DFT results

Al3P2As [P3m1] | GFN1-xTB (tight binding) | stiffness matrix element C44 29.81 GPa | ν_VRH 0.286 | hardness (Vickers, empirical estimate) 5.214 GPa | longitudinal sound velocity v_l (polycrystalline) 6.406 km s⁻¹ | transverse sound velocity v_t of the polycrystalline aggregate 3.506 km s⁻¹ | Θ_D (elastic) 418.8 K
InAl2Sb3 [P3m1, trigonal] | MACE-MPA-0 (machine-learned potential) | stiffness matrix element C44 18.66 GPa | ν_VRH 0.299 | hardness (Vickers, empirical estimate) 3.249 GPa | longitudinal sound velocity v_l (polycrystalline) 4.022 km s⁻¹ | transverse sound velocity v_t of the polycrystalline aggregate 2.152 km s⁻¹ | Θ_D (elastic) 225.8 K
Mg2SSe [R-3m, rhombohedral] | MACE-MPA-0 (machine-learned potential) | stiffness matrix element C44 44.47 GPa | ν_VRH 0.230 | longitudinal sound velocity v_l (polycrystalline) 6.116 km s⁻¹ | transverse sound velocity v_t of the polycrystalline aggregate 3.621 km s⁻¹ | Θ_D (elastic) 445.7 K
AlAsO4 [P3221] | SevenNet-l3i5 (machine-learned potential) | stiffness matrix element C44 32.09 GPa | ν_VRH 0.188 | longitudinal sound velocity v_l (polycrystalline) 4.457 km s⁻¹ | transverse sound velocity v_t of the polycrystalline aggregate 2.762 km s⁻¹ | Θ_D (elastic) 371.8 K
InCd3 [Pm-3m, cubic] | GGA-PBE | stiffness matrix element C44 1.89 GPa | ν_VRH 0.444
ZrSiSe [P4/nmm, tetragonal] | r2SCAN meta-GGA (remark: doubtful) | stiffness matrix element C44 84.25 GPa | ν_VRH 0.220 | longitudinal sound velocity v_l (polycrystalline) 5.863 km s⁻¹ | transverse sound velocity v_t of the polycrystalline aggregate 3.513 km s⁻¹ | Θ_D (elastic) 436.6 K
half-Heusler TiNiSi | GGA-PBEsol | stiffness matrix element C44 109.5 GPa | ν_VRH 0.254 | longitudinal sound velocity v_l (polycrystalline) 7.581 km s⁻¹ | transverse sound velocity v_t of the polycrystalline aggregate 4.354 km s⁻¹ | Θ_D (elastic) 597.4 K
Y2Pt2BiSb [R3m] | PET-OMat-S (machine-learned potential) | stiffness matrix element C44 45.40 GPa
Bi2ScAlO6 [P-6m2, hexagonal] | MACE-MPA-0 (machine-learned potential) | stiffness matrix element C44 76.69 GPa | ν_VRH 0.351 | longitudinal sound velocity v_l (polycrystalline) 5.238 km s⁻¹ | transverse sound velocity v_t of the polycrystalline aggregate 2.507 km s⁻¹ | Θ_D (elastic) 348.3 K
MgGeN2 [P3m1, trigonal] | PET-OMat-S+D3(BJ) (machine-learned potential) | stiffness matrix element C44 57.58 GPa
Cs2MoCl3Br3 [R3m, rhombohedral] | PET-OMat-S (machine-learned potential) | stiffness matrix element C44 3.45 GPa | ν_VRH 0.298 | longitudinal sound velocity v_l (polycrystalline) 1.952 km s⁻¹ | transverse sound velocity v_t of the polycrystalline aggregate 1.047 km s⁻¹ | Θ_D (elastic) 105.7 K
BaCd2P2 [P-3m1, trigonal] | CHGNet 0.3.0 (machine-learned potential) | stiffness matrix element C44 9.15 GPa | ν_VRH 0.366 | longitudinal sound velocity v_l (polycrystalline) 3.000 km s⁻¹ | transverse sound velocity v_t of the polycrystalline aggregate 1.381 km s⁻¹ | Θ_D (elastic) 155.6 K
Al2PBi [R3m, rhombohedral], at the lattice parameters of Al2PSb | PET-OMat-S (machine-learned potential) | stiffness matrix element C44 23.18 GPa
fluorite-type CoSi2 | GGA-PBEsol | stiffness matrix element C44 93.59 GPa | ν_VRH 0.333 | longitudinal sound velocity v_l (polycrystalline) 7.576 km s⁻¹ | transverse sound velocity v_t of the polycrystalline aggregate 3.792 km s⁻¹ | Θ_D (elastic) 545.8 K [measured: C44 = 84 GPa (single crystal, 298 K, ultrasonic), Debye temperature = 510 K]
MgCd4O5 [I-4, tetragonal] | MACE-MPA-0 (machine-learned potential) | stiffness matrix element C44 37.10 GPa
Sn3STe2 [I4/mmm, tetragonal] | PET-MAD-S 1.6 (machine-learned potential) | stiffness matrix element C44 8.97 GPa
trigonal Te [P3121, trigonal] | GGA-PBEsol (remark: doubtful) | stiffness matrix element C44 58.22 GPa | ν_VRH 0.256 | longitudinal sound velocity v_l (polycrystalline) 3.659 km s⁻¹ | transverse sound velocity v_t of the polycrystalline aggregate 2.097 km s⁻¹ | Θ_D (elastic) 217.3 K [measured: C44 = 31.2 GPa (trigonal, single crystal, constant electric field), Poisson's ratio = 0.33 (hexagonal), longitudinal speed of sound = 2610 m/s, transverse speed of sound = 1.41 km/s (polycrystal, 98% dense, ultrasonic pulse-echo), Debye temperature = 153 K (low-temperature value)]
InGaN2 [P-4m2, tetragonal] | PET-OMat-S (machine-learned potential) | stiffness matrix element C44 104.6 GPa
CrMoC2 [P4/mmm, tetragonal], at the lattice parameters of CrTaC2 | PET-OMat-S (machine-learned potential) | stiffness matrix element C44 97.03 GPa
Hg2BeTe3 [P3m1] | GGA-PBEsol (remark: doubtful: the k-mesh, or the interpolation on it, may be too coarse) | stiffness matrix element C44 15.72 GPa | ν_VRH 0.349 | longitudinal sound velocity v_l (polycrystalline) 3.012 km s⁻¹ | transverse sound velocity v_t of the polycrystalline aggregate 1.452 km s⁻¹ | Θ_D (elastic) 155.9 K
Ta8C5 [R-3m] | PET-MAD-S 1.6 (machine-learned potential) | stiffness matrix element C44 118.2 GPa | ν_VRH 0.275 | longitudinal sound velocity v_l (polycrystalline) 5.293 km s⁻¹ | transverse sound velocity v_t of the polycrystalline aggregate 2.950 km s⁻¹ | Θ_D (elastic) 414.8 K
Zr3Ge3N8 [R3, rhombohedral] | PET-MAD-S 1.6 (machine-learned potential) | stiffness matrix element C44 64.10 GPa | ν_VRH 0.256 | longitudinal sound velocity v_l (polycrystalline) 6.186 km s⁻¹ | transverse sound velocity v_t of the polycrystalline aggregate 3.541 km s⁻¹ | Θ_D (elastic) 503.7 K
InCu2BiSb2 [R3m, rhombohedral] | PET-OMat-S (machine-learned potential) | stiffness matrix element C44 10.57 GPa
Y2TlGaO6 [R3, rhombohedral] | MACE-MPA-0 (machine-learned potential) | stiffness matrix element C44 44.99 GPa | ν_VRH 0.343 | longitudinal sound velocity v_l (polycrystalline) 5.484 km s⁻¹ | transverse sound velocity v_t of the polycrystalline aggregate 2.680 km s⁻¹ | Θ_D (elastic) 375.8 K